Calculated properties

| crystal | space group | case | theory | average volume per atom [Å³ per atom] | experiment |
|---|---|---|---|---|---|
| beta-cristobalite silica | I-42d | at a pressure of 8 GPa | rigid-ion Morse (force field) | 12 | SiO2 (P3121) at ambient pressure: volume 12.58 Å³/atom (diffraction) |
| cubic potassium tantalate | - | - | DFT (PBEsol) | 13 | volume 12.69 Å³/atom (298 K, diffraction) |